Relaxed structures from a DFT study of interstitial Fe in Te (P3121)

They can include metastable forms and reference structures, such as a clean host or a free molecule. Learned potentials proposed many of the starting structures, and made any amorphous part.

A periodic cell (FeTe54, net moment 2 μB), relaxed in HSE06:
55
Lattice="-13.4167 0 0 -6.7084 -11.6192 0 -6.7084 3.8731 11.8911" pbc="T T T"
Te -14.001 -8.787 0.002
Te -9.62 -8.792 0.001
Te -11.76 -4.898 0.021
Te -9.531 -1.031 0.025
Te -5.683 -3.98 1.914
Te -14.41 -3.866 1.889
Te -12.255 0.021 1.94
Te -3.317 0.172 1.854
Te -16.753 -7.757 1.984
Te -12.278 -7.708 1.983
Te -7.853 -7.721 1.955
Te -10.013 -3.868 2.011
Te -7.793 0.005 2.003
Te -16.442 -2.743 3.378
Te -14.029 1.046 3.821
Te -13.99 -6.718 3.945
Te -9.538 -6.724 3.933
Te -7.276 -2.917 3.94
Te -11.742 -2.816 3.945
Te -4.978 1.057 3.886
Te -18.488 -6.839 3.96
Te -9.511 0.999 3.956
Fe -16.009 -2.53 5.823
Te -13.924 -0.95 5.813
Te -22.945 -8.778 5.943
Te -13.982 -8.782 5.936
Te -20.739 -4.959 5.95
Te -18.525 -8.924 5.991
Te -16.335 -5.085 6.015
Te -11.769 -4.854 5.955
Te -18.279 -1.015 5.963
Te -9.529 -1.033 5.973
Te -21.219 -7.749 7.933
Te -12.251 -7.728 7.905
Te -18.979 -3.939 7.931
Te -10.024 -3.844 7.938
Te -7.721 -0.007 7.931
Te -16.769 -7.899 7.953
Te -14.672 -3.851 7.952
Te -16.6 0.092 8.033
Te -12.128 0.065 8.143
Te -18.472 -6.796 9.859
Te -13.976 -6.767 9.86
Te -22.926 -6.729 9.895
Te -20.687 -2.885 9.88
Te -16.375 -2.837 9.899
Te -11.719 -2.804 9.898
Te -18.401 1.046 9.916
Te -13.968 1.015 9.94
Te -9.375 1.014 9.899
Te -20.697 2.797 11.85
Te -25.175 -4.891 11.883
Te -22.867 -1.066 11.855
Te -14.157 -1.114 11.867
Te -11.797 2.817 11.87

A periodic cell (FeTe54, charge -1, net moment 1 μB), relaxed in HSE06:
55
Lattice="-13.4167 0 0 -6.7084 -11.6192 0 -6.7084 3.8731 11.8911" pbc="T T T"
Te -18.553 -8.87 0.046
Te -9.546 -8.692 0.002
Te -7.246 -4.847 0.034
Te -14.068 -8.937 0.055
Te -9.565 -1.181 0.057
Te -16.166 -5.017 0.203
Te -12.36 -7.67 1.923
Te -3.3 0.049 1.943
Te -16.801 -7.92 2.033
Te -7.824 -7.66 1.988
Te -14.41 -3.793 2.034
Te -5.444 -3.81 2.004
Te -12.323 0.001 1.959
Te -7.813 -0.045 1.996
Te -9.925 -3.788 2.096
Te -18.455 -6.743 3.945
Te -14.054 -6.644 3.879
Te -9.539 -6.586 3.917
Te -11.706 -2.776 3.935
Te -13.974 1.049 3.942
Te -9.547 0.966 3.929
Te -5.014 1.03 3.905
Te -16.154 -2.757 3.961
Te -7.138 -2.797 3.967
Te -14.015 -8.661 5.886
Te -9.531 -8.695 5.918
Te -20.653 -4.891 5.926
Te -11.861 -4.853 5.904
Te -9.529 -1.094 5.928
Te -18.4 -1.038 5.888
Te -18.466 -8.741 5.971
Te -16.227 -4.79 5.984
Te -13.965 -0.992 5.973
Te -7.684 0.096 7.762
Te -21.245 -7.718 7.927
Te -12.295 -7.656 7.888
Te -16.724 -7.592 7.889
Te -18.94 -3.873 7.914
Te -10.123 -3.929 7.914
Te -16.667 0.028 7.883
Te -14.469 -3.784 7.962
Te -12.183 0.032 7.951
Te -20.967 -3.189 9.754
Te -18.432 1.022 9.817
Te -9.355 1.064 9.757
Te -22.978 -6.834 9.918
Te -18.447 -6.684 9.87
Te -14.001 -6.698 9.862
Te -11.736 -2.883 9.94
Te -16.237 -2.76 9.894
Te -13.926 1.025 9.889
Fe -20.906 -0.731 10.342
Te -18.649 -1.075 11.695
Te -7.355 2.797 11.856
Te -11.744 2.869 11.872

A periodic cell (FeTe54, charge +4), relaxed in HSE06 with forces of up to 0.11 eV/Å left:
55
Lattice="-13.4167 0 0 -6.7084 -11.6192 0 -6.7084 3.8731 11.8911" pbc="T T T"
Te -9.577 -8.776 0.027
Te -7.275 -4.974 0.016
Te -11.824 -4.898 0.018
Te -9.748 -1.146 0.013
Te -5.062 -1.036 0.013
Te -0.628 -1.007 0.014
Fe -16.023 -9.805 0.462
Te -7.973 0.088 1.911
Te -7.868 -7.76 2.021
Te -16.66 -7.686 1.988
Te -12.296 -7.69 2.03
Te -10.076 -3.875 1.994
Te -5.505 -3.934 1.967
Te -14.494 -3.839 1.989
Te -12.327 0.021 2.026
Te -3.327 0.009 1.997
Te -7.179 -2.94 3.948
Te -18.48 -6.781 4.033
Te -14.016 -6.708 3.982
Te -9.533 -6.743 3.994
Te -16.194 -2.821 3.973
Te -11.746 -2.842 3.981
Te -14.009 1.04 4.005
Te -9.597 0.963 4.041
Te -5.003 1.046 3.982
Te -14.069 -8.805 5.94
Te -20.647 -4.968 5.921
Te -22.893 -8.769 6.026
Te -18.538 -8.82 6.007
Te -16.259 -4.886 5.969
Te -11.811 -4.915 5.961
Te -9.563 -1.088 5.956
Te -18.469 -1.01 5.952
Te -14.058 -1.044 5.971
Te -16.713 -7.767 7.923
Te -12.351 -7.767 7.898
Te -14.535 -3.863 7.947
Te -10.024 -3.923 7.9
Te -18.94 -3.848 7.905
Te -16.732 0.01 7.95
Te -12.272 -0.035 7.939
Te -7.791 0.017 7.905
Te -21.041 -7.795 7.955
Te -11.652 -2.782 9.827
Te -20.705 -2.699 9.791
Te -22.97 -6.873 9.91
Te -18.406 -6.761 9.893
Te -13.974 -6.713 9.91
Te -16.211 -2.838 9.933
Te -18.467 1.026 9.914
Te -13.924 0.964 9.939
Te -9.471 1.073 9.895
Te -20.557 -4.805 11.751
Te -25.08 -4.795 11.879
Te -22.903 -0.983 11.861

A periodic cell (FeTe54, charge +4, net moment 4 μB), relaxed in HSE06:
55
Lattice="-13.4167 0 0 -6.7084 -11.6192 0 -6.7084 3.8731 11.8911" pbc="T T T"
Te -9.56 -8.775 0.032
Te -5.073 -8.678 0.035
Te -7.285 -4.965 0.018
Te -11.789 -4.893 0.022
Te -5.065 -1.05 0.004
Te -0.633 -1.022 0.01
Fe -15.981 -9.778 0.449
Te -7.851 -7.752 2.028
Te -10.049 -3.871 2.002
Te -5.531 -3.92 1.982
Te -14.497 -3.835 1.981
Te -12.321 -0.009 2.012
Te -7.929 -0.026 1.982
Te -3.338 0.005 1.982
Te -16.766 -7.583 2.069
Te -12.181 -7.635 2.072
Te -14.011 -6.68 3.963
Te -9.523 -6.736 4.002
Te -11.743 -2.852 3.986
Te -7.223 -2.938 3.961
Te -16.199 -2.827 3.974
Te -14.001 1.026 3.98
Te -9.588 0.952 4.024
Te -5.018 1.042 3.974
Te -18.56 -6.697 4.078
Te -14.069 -8.791 5.913
Te -5.063 -1.018 5.944
Te -22.929 -8.806 5.984
Te -18.527 -8.811 5.991
Te -20.662 -4.954 5.962
Te -16.245 -4.888 5.974
Te -11.808 -4.931 5.965
Te -14.035 -1.052 5.969
Te -9.567 -1.113 5.954
Te -21.103 -7.819 7.917
Te -16.72 -7.781 7.919
Te -12.351 -7.766 7.894
Te -14.515 -3.863 7.947
Te -10.052 -3.919 7.923
Te -18.906 -3.825 7.901
Te -16.736 0.003 7.929
Te -12.265 -0.039 7.947
Te -7.807 0.019 7.893
Te -22.998 -6.942 9.806
Te -20.647 -2.66 9.774
Te -18.401 -6.769 9.891
Te -13.971 -6.712 9.905
Te -16.213 -2.843 9.925
Te -11.7 -2.789 9.855
Te -18.455 1.028 9.912
Te -13.954 0.964 9.928
Te -9.489 1.06 9.899
Te -20.396 -4.701 11.777
Te -9.496 -0.986 11.866
Te -16.4 2.649 11.869

A periodic cell (FeTe54, charge -2), relaxed in HSE06 with forces of up to 0.13 eV/Å left:
55
Lattice="-13.4167 0 0 -6.7084 -11.6192 0 -6.7084 3.8731 11.8911" pbc="T T T"
Te -18.302 -9.033 0.015
Te -11.815 -4.954 0.015
Te -7.323 -4.829 0.031
Te -14.077 -1.179 0.032
Te -9.409 -8.749 0.068
Te -5.066 -0.927 0.085
Fe -15.797 -9.942 0.22
Te -16.309 -5.269 0.155
Te -16.417 -8.071 1.769
Te -12.211 -7.776 2.006
Te -14.602 -4.017 2.02
Te -10.075 -3.9 1.977
Te -5.592 -3.834 2.022
Te -12.283 -0.14 2.004
Te -7.626 -7.685 2.061
Te -3.268 0.019 2.054
Te -8.001 0.371 2.091
Te -13.963 -6.821 3.945
Te -11.785 -2.899 3.942
Te -7.334 -2.71 3.904
Te -9.442 -6.713 3.958
Te -18.482 -6.567 4.035
Te -16.271 -2.966 3.982
Te -13.977 0.95 3.971
Te -4.907 1.089 4.027
Te -9.749 1.232 4.082
Te -14.075 -8.874 5.948
Te -16.367 -5.056 5.942
Te -22.808 -8.705 5.985
Te -18.595 -8.6 5.965
Te -11.717 -4.913 5.959
Te -7.435 -4.702 5.955
Te -18.455 -0.993 5.969
Te -14.009 -1.034 6.022
Te -9.653 -0.958 5.992
Te -16.733 -7.756 7.895
Te -12.344 -7.837 7.932
Te -21.049 -7.62 7.918
Te -14.547 -3.938 7.923
Te -19.021 -3.772 7.869
Te -9.963 -3.746 7.872
Te -16.753 0.009 7.977
Te -12.286 0.044 8.005
Te -7.939 0.047 7.989
Te -23.063 -6.624 9.672
Te -20.706 -2.715 9.822
Te -14.033 -6.854 9.909
Te -18.335 -6.677 9.911
Te -11.701 -3.007 9.922
Te -16.199 -2.906 9.896
Te -18.527 0.955 9.905
Te -14.015 1.107 9.941
Te -9.601 0.932 9.976
Te -20.427 -4.988 11.665
Te -16.296 3.073 11.861

A periodic cell (FeTe54, charge -2, net moment 2 μB), relaxed in HSE06:
55
Lattice="-13.4167 0 0 -6.7084 -11.6192 0 -6.7084 3.8731 11.8911" pbc="T T T"
Te -11.823 -4.932 0.029
Te -9.333 -8.727 0.134
Te -7.328 -4.905 0.054
Te -5.066 -0.95 0.097
Fe -15.286 -10.115 0.256
Te -16.494 -8.118 1.522
Te -14.607 -3.95 1.978
Te -10.074 -3.904 2.001
Te -12.313 -0.003 1.964
Te -7.476 -7.63 2.15
Te -5.595 -3.911 2.066
Te -3.249 -0.001 2.057
Te -11.928 -7.691 2.227
Te -7.744 0.066 2.319
Te -13.995 -6.842 3.888
Te -11.822 -2.893 3.928
Te -18.495 -6.596 3.99
Te -16.293 -2.975 3.974
Te -7.375 -2.917 4.008
Te -13.994 0.986 3.954
Te -9.703 1.172 3.961
Te -9.359 -6.712 4.07
Te -4.842 1.05 4.083
Te -14.1 -8.858 5.901
Te -18.619 -8.669 5.912
Te -16.438 -5.083 5.925
Te -11.881 -4.903 5.928
Te -22.828 -8.755 6.049
Te -7.444 -4.904 6.02
Te -18.477 -1.06 6.018
Te -14.073 -1.07 5.981
Te -9.697 -0.905 5.951
Te -16.8 -7.785 7.87
Te -12.432 -7.787 7.886
Te -14.607 -3.938 7.916
Te -19.055 -3.797 7.927
Te -10.093 -3.787 7.863
Te -12.347 0.024 7.94
Te -7.962 0.121 7.914
Te -21.076 -7.666 7.994
Te -16.77 -0.024 8.009
Te -20.85 -2.699 9.724
Te -23.067 -6.697 9.752
Te -11.837 -2.845 9.835
Te -14.139 -6.77 9.852
Te -18.357 -6.653 9.928
Te -16.215 -2.932 9.946
Te -18.545 0.96 9.918
Te -14.021 1.03 9.934
Te -9.646 1.078 9.905
Te -11.92 -4.929 11.812
Te -19.929 -4.712 11.769
Te -9.619 -1.088 11.88
Te -7.373 2.824 11.884
Te -16.2 2.965 11.889

A periodic cell (FeTe54, charge +4, net moment 4 μB), relaxed in HSE06:
55
Lattice="-13.4167 0 0 -6.7084 -11.6192 0 -6.7084 3.8731 11.8911" pbc="T T T"
Te -9.565 -8.76 0.034
Te -5.1 -8.701 0.034
Te -11.773 -4.893 0.024
Te -7.289 -4.943 0.016
Te -0.629 -1.031 0
Fe -15.999 -9.777 0.526
Te -7.856 -7.739 2.027
Te -14.505 -3.853 1.975
Te -10.049 -3.867 2.009
Te -5.522 -3.903 1.976
Te -12.329 -0.013 2.008
Te -7.894 -0.044 1.998
Te -3.343 -0.001 1.97
Te -16.806 -7.584 2.056
Te -12.174 -7.642 2.075
Te -14.007 -6.7 3.963
Te -9.529 -6.724 4.005
Te -7.208 -2.93 3.96
Te -16.199 -2.837 3.968
Te -11.747 -2.849 3.992
Te -9.565 0.943 4.026
Te -14.01 1.025 3.968
Te -5.012 1.039 3.971
Te -18.591 -6.67 4.09
Te -14.046 -8.795 5.92
Te -18.468 -1.025 5.943
Te -22.923 -8.796 5.984
Te -18.546 -8.803 5.981
Te -20.651 -4.94 5.971
Te -16.247 -4.897 5.969
Te -11.816 -4.932 5.967
Te -14.035 -1.052 5.953
Te -9.568 -1.117 5.966
Te -21.094 -7.808 7.916
Te -16.736 -7.782 7.903
Te -12.334 -7.763 7.901
Te -14.517 -3.862 7.938
Te -10.067 -3.921 7.926
Te -18.888 -3.834 7.913
Te -16.719 0.01 7.922
Te -12.272 -0.037 7.93
Te -7.795 0.005 7.895
Te -22.985 -6.911 9.829
Te -20.644 -2.688 9.786
Te -18.404 -6.766 9.879
Te -13.979 -6.719 9.898
Te -16.212 -2.832 9.922
Te -11.718 -2.794 9.862
Te -18.438 1.022 9.908
Te -13.945 0.976 9.909
Te -9.491 1.045 9.883
Te -20.411 -4.717 11.79
Te -9.506 -0.997 11.856
Te -16.379 2.672 11.869
Te -11.783 2.826 11.884

A periodic cell (FeTe54, net moment 4 μB), relaxed in HSE06:
55
Lattice="-13.4167 0 0 -6.7084 -11.6192 0 -6.7084 3.8731 11.8911" pbc="T T T"
Te -18.465 -8.77 0.01
Te -13.983 -8.76 0.002
Te -9.646 -8.796 0.018
Te -5.027 -1.069 0.041
Te -9.512 -1.029 0.014
Te -5.591 -4.003 1.945
Te -14.456 -3.919 1.876
Te -12.275 0.046 1.945
Te -3.308 0.329 1.855
Te -16.75 -7.752 2.007
Te -7.843 -7.71 1.967
Te -12.291 -7.645 1.992
Te -10.013 -3.893 1.97
Te -7.793 0.014 1.988
Te -16.387 -2.624 3.36
Te -13.997 1.178 3.824
Te -4.997 1.188 3.843
Te -11.729 -2.879 3.919
Te -7.209 -2.928 3.946
Te -9.513 1.005 3.939
Te -18.467 -6.766 3.972
Te -14.036 -6.656 3.953
Te -9.525 -6.684 3.954
Te -13.897 -0.902 5.834
Te -13.983 -8.758 5.938
Te -22.925 -8.74 5.943
Fe -16.064 -2.594 5.899
Te -9.526 -1.06 5.934
Te -18.31 -0.955 5.933
Te -18.507 -8.887 5.993
Te -20.679 -4.942 5.968
Te -11.767 -4.882 5.959
Te -16.354 -5.179 6.08
Te -21.192 -7.74 7.943
Te -12.266 -7.73 7.916
Te -18.903 -3.937 7.943
Te -14.635 -3.886 7.946
Te -10.005 -3.861 7.934
Te -7.802 -0.053 7.908
Te -16.782 -7.999 8.001
Te -12.264 -0.031 7.997
Te -16.674 0.068 7.982
Te -18.46 -6.838 9.898
Te -13.97 -6.766 9.887
Te -22.906 -6.719 9.894
Te -20.663 -2.881 9.865
Te -11.742 -2.864 9.881
Te -16.338 -2.825 9.876
Te -9.526 0.933 9.862
Te -18.451 1.01 9.896
Te -13.958 0.988 9.951
Te -14.11 -1.153 11.885
Te -22.913 -1.143 11.853
Te -18.469 -1.079 11.888
Te -20.693 2.815 11.877

A periodic cell (FeTe54, charge +2, net moment 4 μB), relaxed in DD-RSH-CAM:
55
Lattice="-13.4167 0 0 -6.7084 -11.6192 0 -6.7084 3.8731 11.8911" pbc="T T T"
Te -9.572 -8.786 0.035
Te -5.132 -8.674 0.03
Te -7.297 -4.955 0.017
Te -11.771 -4.881 0.022
Te -5.056 -1.08 0.013
Fe -16.058 -9.862 0.539
Te -7.84 -7.731 2.029
Te -10.013 -3.856 2.016
Te -5.51 -3.896 2
Te -14.476 -3.823 1.993
Te -7.774 -0.074 2.011
Te -12.303 -0.025 1.998
Te -3.296 0.004 1.992
Te -12.164 -7.609 2.088
Te -16.76 -7.54 2.083
Te -16.24 -2.825 3.948
Te -5.038 1.036 3.947
Te -9.565 -6.73 3.998
Te -14.033 -6.649 3.957
Te -7.249 -2.923 3.975
Te -11.766 -2.838 3.968
Te -9.519 0.907 4.004
Te -14.021 1.013 3.952
Te -18.574 -6.679 4.073
Te -14.072 -8.803 5.921
Te -14.048 -1.094 5.949
Te -22.939 -8.851 5.967
Te -18.521 -8.834 5.984
Te -20.683 -4.958 5.998
Te -16.264 -4.91 5.981
Te -11.823 -4.942 5.977
Te -9.557 -1.143 5.966
Te -18.48 -1.039 5.956
Te -21.065 -7.826 7.886
Te -16.697 -7.768 7.929
Te -12.335 -7.754 7.897
Te -10.046 -3.901 7.942
Te -18.899 -3.804 7.94
Te -16.695 0.014 7.935
Te -12.241 -0.046 7.922
Te -7.754 0.02 7.915
Te -14.504 -3.849 7.956
Te -22.979 -6.905 9.759
Te -20.678 -2.643 9.796
Te -18.427 -6.761 9.878
Te -14.017 -6.7 9.889
Te -16.248 -2.821 9.909
Te -11.75 -2.763 9.855
Te -18.469 1.047 9.879
Te -13.957 0.976 9.892
Te -9.51 1.071 9.868
Te -20.427 -4.705 11.803
Te -16.339 2.645 11.847
Te -9.524 -0.978 11.873
Te -7.345 2.815 11.888

A periodic cell (FeTe54, charge +1, net moment 3 μB), relaxed in DD-RSH-CAM:
55
Lattice="-13.4167 0 0 -6.7084 -11.6192 0 -6.7084 3.8731 11.8911" pbc="T T T"
Te -9.557 -8.812 0.029
Te -5.033 -8.675 0.013
Te -11.776 -4.927 0.042
Te -7.303 -4.936 0.024
Te -2.82 -4.875 0.004
Te -14.02 -1.065 0.026
Te -5.062 -1.057 0.036
Fe -16.051 -10.146 0.223
Te -9.572 -1.226 0.16
Te -7.812 -7.765 2.013
Te -5.53 -3.886 2.002
Te -14.475 -3.846 2.005
Te -12.242 -0.038 2.021
Te -3.282 0.011 2.012
Te -12.19 -7.665 2.089
Te -16.705 -7.637 2.062
Te -10.02 -4.007 2.069
Te -7.8 -0.037 2.114
Te -18.503 -6.722 4.015
Te -14.008 -6.676 3.99
Te -9.557 -6.738 3.966
Te -11.767 -2.866 3.957
Te -7.261 -2.912 3.979
Te -16.227 -2.832 3.961
Te -14.009 1.021 3.954
Te -9.589 1.005 4.02
Te -5.016 1.052 3.976
Te -14.096 -8.84 5.948
Te -22.948 -8.866 5.954
Te -18.504 -8.865 5.984
Te -20.683 -4.973 5.984
Te -16.26 -4.933 5.983
Te -11.81 -4.933 5.965
Te -14.034 -1.065 5.962
Te -9.605 -1.102 5.997
Te -18.479 -1.037 5.985
Te -21.122 -7.779 7.87
Te -16.702 -7.781 7.946
Te -12.307 -7.79 7.9
Te -18.922 -3.812 7.93
Te -10.039 -3.698 7.859
Te -12.276 0.036 7.949
Te -7.791 0.034 7.942
Te -14.504 -3.861 7.954
Te -16.713 0.019 7.966
Te -23.049 -6.587 9.457
Te -11.756 -2.687 9.82
Te -20.693 -2.649 9.788
Te -18.434 -6.75 9.894
Te -13.977 -6.73 9.904
Te -16.244 -2.839 9.908
Te -18.454 1.056 9.92
Te -14.015 1.051 9.926
Te -9.529 1.078 9.909
Te -20.478 -4.742 11.805

A periodic cell (FeTe54, net moment 2 μB), relaxed in DD-RSH-CAM:
55
Lattice="-13.4167 0 0 -6.7084 -11.6192 0 -6.7084 3.8731 11.8911" pbc="T T T"
Te -18.483 -8.798 0.004
Te -9.633 -8.83 0.003
Te -11.779 -4.947 0.026
Te -9.547 -1.069 0.021
Te -5.663 -3.983 1.9
Te -14.379 -3.891 1.862
Te -12.212 0.03 1.945
Te -3.305 0.208 1.859
Te -16.722 -7.746 1.99
Te -12.256 -7.696 1.98
Te -7.829 -7.707 1.953
Te -9.983 -3.876 2.013
Te -7.776 0.008 2.001
Te -16.447 -2.726 3.282
Te -14.004 1.11 3.814
Te -14.007 -6.695 3.949
Te -9.547 -6.696 3.932
Te -7.305 -2.905 3.923
Te -11.754 -2.794 3.935
Te -5.014 1.147 3.871
Te -18.479 -6.799 3.967
Te -9.514 1.016 3.96
Te -13.872 -0.896 5.822
Te -22.955 -8.789 5.944
Te -13.993 -8.807 5.94
Te -20.759 -4.979 5.945
Fe -16.042 -2.501 5.853
Te -18.392 -0.96 5.938
Te -18.509 -8.931 6.011
Te -16.356 -5.176 6.023
Te -11.784 -4.873 5.951
Te -9.533 -1.06 5.971
Te -21.193 -7.738 7.933
Te -12.22 -7.73 7.912
Te -18.947 -3.939 7.921
Te -9.995 -3.845 7.936
Te -16.728 -7.922 7.997
Te -14.621 -3.915 7.972
Te -7.697 0.006 7.958
Te -16.602 0.103 8.034
Te -12.069 0.084 8.164
Te -18.475 -6.783 9.876
Te -13.973 -6.767 9.88
Te -22.932 -6.711 9.894
Te -20.694 -2.863 9.87
Te -16.375 -2.846 9.88
Te -11.724 -2.797 9.903
Te -13.98 1.03 9.939
Te -9.425 1.032 9.905
Te -18.424 1.055 9.922
Te -22.908 -1.127 11.848
Te -20.707 2.751 11.841
Te -20.728 -4.939 11.882
Te -14.187 -1.154 11.864
Te -11.817 2.789 11.876

A periodic cell (FeTe54, charge -1, net moment 1 μB), relaxed in DD-RSH-CAM:
55
Lattice="-13.4167 0 0 -6.7084 -11.6192 0 -6.7084 3.8731 11.8911" pbc="T T T"
Te -18.547 -8.902 0.045
Te -7.29 -4.874 0.02
Te -9.569 -1.256 0.123
Te -14.097 -9.105 0.166
Te -16.253 -5.078 0.239
Te -12.328 -7.683 1.914
Te -16.754 -7.904 2.045
Te -7.8 -7.654 1.981
Te -14.453 -3.768 2.027
Te -5.47 -3.787 2.012
Te -7.776 -0.052 2.045
Te -12.289 0.01 1.971
Te -3.284 0.072 1.955
Te -9.853 -3.764 2.148
Te -18.477 -6.675 3.936
Te -14.048 -6.595 3.866
Te -9.536 -6.568 3.913
Te -7.202 -2.726 3.939
Te -9.59 1.04 3.924
Te -13.993 1.097 3.935
Te -5.018 1.11 3.893
Te -11.726 -2.761 3.955
Te -16.213 -2.713 3.952
Te -18.474 -8.751 5.949
Te -9.543 -8.77 5.936
Te -14.01 -8.64 5.868
Te -20.704 -4.974 5.902
Te -11.864 -4.906 5.94
Te -9.613 -1.132 5.914
Te -5.067 -1.081 5.879
Te -16.218 -4.829 5.955
Te -14.002 -1.019 5.953
Te -7.767 0.205 7.676
Te -18.876 -3.842 7.787
Te -21.23 -7.703 7.924
Te -16.69 -7.575 7.875
Te -12.223 -7.643 7.894
Te -10.047 -3.909 7.906
Te -14.416 -3.775 7.944
Te -16.676 0.016 7.885
Te -12.219 0.045 7.938
Te -20.866 -3.329 9.694
Te -9.417 1.139 9.737
Te -13.969 -6.641 9.847
Te -22.978 -6.83 9.93
Te -18.432 -6.661 9.862
Te -11.713 -2.866 9.924
Te -16.236 -2.76 9.859
Te -18.382 1.029 9.868
Te -13.966 1.059 9.889
Fe -20.837 -0.728 10.369
Te -18.573 -1.19 11.848
Te -16.256 -4.854 11.876
Te -11.748 2.85 11.878
Te -7.349 2.81 11.87

A periodic cell (FeTe54, charge +4), relaxed in DD-RSH-CAM with forces of up to 0.11 eV/Å left:
55
Lattice="-13.4167 0 0 -6.7084 -11.6192 0 -6.7084 3.8731 11.8911" pbc="T T T"
Te -9.572 -8.774 0.037
Te -5.086 -8.675 0.029
Te -7.312 -4.97 0.026
Te -11.792 -4.908 0.018
Te -5.088 -1.043 0.009
Te -0.632 -1.026 0.005
Fe -16.05 -9.817 0.493
Te -7.834 -7.735 2.03
Te -10.023 -3.859 1.998
Te -5.52 -3.91 1.988
Te -14.491 -3.833 1.975
Te -12.302 0.003 2.017
Te -7.871 -0.042 1.958
Te -3.307 0.013 1.986
Te -16.723 -7.604 2.057
Te -12.19 -7.639 2.061
Te -14.019 -6.661 3.971
Te -9.536 -6.715 4.009
Te -7.228 -2.915 3.975
Te -16.213 -2.818 3.967
Te -11.749 -2.833 3.982
Te -9.549 0.924 4.012
Te -14 1.043 3.981
Te -5.011 1.05 3.975
Te -18.537 -6.716 4.067
Te -14.071 -8.807 5.912
Te -9.581 -1.161 5.946
Te -18.487 -1.043 5.945
Te -18.541 -8.854 5.989
Te -22.93 -8.826 5.999
Te -20.684 -4.974 5.969
Te -16.267 -4.924 5.969
Te -11.831 -4.949 5.975
Te -14.066 -1.083 5.953
Te -21.036 -7.806 7.919
Te -16.709 -7.771 7.913
Te -12.334 -7.761 7.892
Te -14.51 -3.855 7.943
Te -10.031 -3.915 7.931
Te -18.9 -3.84 7.902
Te -16.7 0.008 7.93
Te -12.255 -0.039 7.929
Te -7.787 0.013 7.896
Te -22.967 -6.912 9.848
Te -20.663 -2.646 9.781
Te -18.416 -6.733 9.883
Te -13.978 -6.685 9.904
Te -16.217 -2.81 9.927
Te -11.711 -2.759 9.851
Te -18.45 1.043 9.904
Te -13.954 0.994 9.92
Te -9.498 1.09 9.894
Te -20.465 -4.723 11.774
Te -9.52 -1.001 11.858
Te -16.417 2.632 11.871

A periodic cell (FeTe54, charge +4, net moment 4 μB), relaxed in DD-RSH-CAM:
55
Lattice="-13.4167 0 0 -6.7084 -11.6192 0 -6.7084 3.8731 11.8911" pbc="T T T"
Te -9.573 -8.774 0.04
Te -5.129 -8.672 0.034
Te -7.308 -4.973 0.022
Te -11.795 -4.911 0.021
Te -5.083 -1.06 0.007
Te -0.64 -1.036 0.003
Fe -16.014 -9.814 0.49
Te -7.832 -7.74 2.039
Te -10.027 -3.878 2.004
Te -5.523 -3.911 1.993
Te -14.482 -3.83 1.976
Te -7.862 -0.094 2
Te -12.303 -0.014 2.007
Te -3.311 0.009 1.979
Te -12.149 -7.622 2.079
Te -16.779 -7.54 2.091
Te -9.538 -6.713 4.014
Te -14.015 -6.649 3.961
Te -7.238 -2.923 3.979
Te -16.208 -2.809 3.965
Te -11.746 -2.833 3.985
Te -9.562 0.932 4.011
Te -13.998 1.04 3.972
Te -5.025 1.053 3.968
Te -18.574 -6.661 4.088
Te -14.082 -8.804 5.908
Te -5.072 -1.04 5.941
Te -22.938 -8.855 5.972
Te -18.532 -8.841 5.977
Te -20.69 -4.974 5.985
Te -16.264 -4.91 5.971
Te -11.832 -4.944 5.977
Te -14.058 -1.08 5.955
Te -9.595 -1.149 5.959
Te -21.06 -7.835 7.897
Te -16.704 -7.773 7.908
Te -12.327 -7.765 7.893
Te -14.504 -3.858 7.941
Te -10.039 -3.911 7.938
Te -18.889 -3.822 7.91
Te -16.705 -0.002 7.929
Te -12.249 -0.042 7.932
Te -7.783 0.017 7.893
Te -22.989 -6.956 9.777
Te -20.643 -2.626 9.782
Te -18.404 -6.744 9.883
Te -13.983 -6.684 9.903
Te -16.217 -2.813 9.923
Te -11.726 -2.752 9.857
Te -18.45 1.04 9.909
Te -13.954 0.986 9.917
Te -9.495 1.092 9.893
Te -20.371 -4.691 11.776
Te -9.525 -0.993 11.86
Te -16.399 2.597 11.861

A periodic cell (FeTe54, charge -2), relaxed in DD-RSH-CAM:
55
Lattice="-13.4167 0 0 -6.7084 -11.6192 0 -6.7084 3.8731 11.8911" pbc="T T T"
Fe -15.788 -10.007 0.062
Te -9.363 -8.794 0.078
Te -16.3 -5.015 0.057
Te -11.78 -4.978 0.081
Te -7.394 -4.891 0.081
Te -13.991 -1.089 0.052
Te -5.051 -1.035 0.06
Te -9.648 -1.068 0.211
Te -16.51 -8.019 1.703
Te -14.527 -3.941 2.022
Te -12.186 -0.042 2.041
Te -3.246 -0.017 2.029
Te -12.042 -7.756 2.071
Te -7.59 -7.7 2.089
Te -10.039 -4.017 2.083
Te -5.636 -3.899 2.1
Te -7.874 0.01 2.111
Te -14.013 1.048 3.949
Te -13.916 -6.807 3.969
Te -9.528 -6.69 3.973
Te -18.588 -6.515 4.047
Te -16.272 -2.893 3.966
Te -11.813 -2.905 3.993
Te -5.011 1.052 3.978
Te -9.689 1.203 3.975
Te -7.413 -2.798 4.061
Te -14.023 -8.938 5.94
Te -18.531 -8.735 5.867
Te -16.378 -5.055 5.908
Te -22.922 -8.807 5.979
Te -11.754 -4.921 6.02
Te -7.509 -4.813 6.041
Te -18.486 -1.035 5.999
Te -14.06 -1.015 6.003
Te -9.747 -0.977 6.041
Te -10.008 -3.493 7.842
Te -16.689 -7.861 7.854
Te -12.241 -7.858 7.941
Te -21.111 -7.808 7.914
Te -14.535 -3.921 7.909
Te -18.965 -3.831 7.89
Te -16.736 0.022 7.993
Te -7.856 0.009 7.999
Te -12.362 0.108 7.985
Te -23.051 -6.431 9.38
Te -20.633 -2.721 9.847
Te -11.829 -2.682 9.808
Te -18.324 -6.762 9.861
Te -14.007 -6.811 9.886
Te -16.217 -2.893 9.902
Te -18.514 1.04 9.935
Te -9.57 1.009 9.995
Te -14.129 1.138 9.957
Te -20.168 -4.921 11.705
Te -11.756 -4.907 11.82
